rVV10 predicts that a sheet of RhMn3Te8 in R-3m (1 layer) has a formation energy of -0.08 eV/atom.
HSE06 predicts that tetragonal V$_{2}$NiCu in P4/mmm (remark: doubtful: it includes the strain energy of another functional's geometry) has a formation energy of 0.04 eV/atom.
optB86b-vdW gives monoclinic YAl$_{2}$In$_{3}$Te$_{6}$ in C2/m (remark: doubtful: it includes the strain energy of another functional's geometry) a formation energy of -0.51 eV/atom.
r2SCAN predicts that tetragonal Pd$_{3}$AuZn$_{4}$ in P4/mmm has a formation energy of -0.50 eV/atom.
MS1 gives orthorhombic Sr$_{3}$Pd$_{2}$As$_{3}$ in Cmcm (remark: doubtful: it includes the strain energy of another functional's geometry) a formation energy of -1.02 eV/atom.
PBEsol gives monoclinic HfZrMo$_{4}$O$_{16}$ in Pm a formation energy of -2.43 eV/atom.
PBEsol predicts that tetragonal Pt$_{3}$In in I4/mmm has a formation energy of -0.30 eV/atom.
r2SCAN gives hexagonal MnNiSn in P6$_{3}$/mmc a formation energy of -0.18 eV/atom.
LDA gives orthorhombic NbSe$_{5}$ in Cmcm (remark: doubtful: it includes the strain energy of another functional's geometry) a formation energy of -0.43 eV/atom.
BEEF-vdW predicts that La3Pt4Zn4 in Immm (remark: doubtful: it includes the strain energy of another functional's geometry) has a formation energy of -0.89 eV/atom.
PBEsol gives orthorhombic HfCoAl$_{2}$ in Cmcm a formation energy of -0.55 eV/atom.
optB88-vdW gives RuIrS4 in P21/c (remark: doubtful: it includes the strain energy of another functional's geometry) a formation energy of -0.60 eV/atom.
HSE06 predicts that CoTeS2 in R-3m has a formation energy of -0.26 eV/atom.
optB88-vdW predicts that orthorhombic TiCo in Cmcm (remark: doubtful: it includes the strain energy of another functional's geometry) has a formation energy of -0.45 eV/atom. As measured, TiCo (Pm-3m) has a formation enthalpy of -82.6 kJ/mol (298 K, direct synthesis calorimetry).
HSE06 predicts that cubic SrPo in Fm$\bar{3}$m has a formation energy of -1.72 eV/atom.
MACE-MPA-0 (machine-learned potential) predicts that triclinic Au$_{3}$GeSb in P$\bar{1}$ (remark: doubtful) has a formation energy of 0.02 eV/atom.
HSE06 predicts that tetragonal Ag$_{2}$ZnBr$_{4}$ in P$\bar{4}$2m has a formation energy of -0.79 eV/atom.
HSE06 gives tetragonal TaMoO$_{4}$ in I4$_{1}$md (remark: doubtful: it includes the strain energy of another functional's geometry) a formation energy of -2.33 eV/atom.
SevenNet-l3i5 (machine-learned potential) gives monoclinic Na$_{3}$HClF in C2/m a formation energy of -1.52 eV/atom.
r2SCAN gives triclinic Ag$_{3}$AuC$_{4}$N$_{4}$S$_{4}$ in P1 a formation energy of 0.18 eV/atom.
HSE06 gives Ta3W4 in I4/mmm (remark: doubtful: it includes the strain energy of another functional's geometry) a formation energy of -0.10 eV/atom.
OFR2 gives orthorhombic Hf$_{4}$Zr$_{2}$VSb$_{2}$ in Amm2 a formation energy of -0.36 eV/atom.
PBEsol gives monoclinic TiPt$_{4}$Au$_{4}$ in Cm a formation energy of -0.30 eV/atom.
PBEsol predicts that orthorhombic V$_{7}$Ru$_{5}$ in Cmmm has a formation energy of -0.29 eV/atom.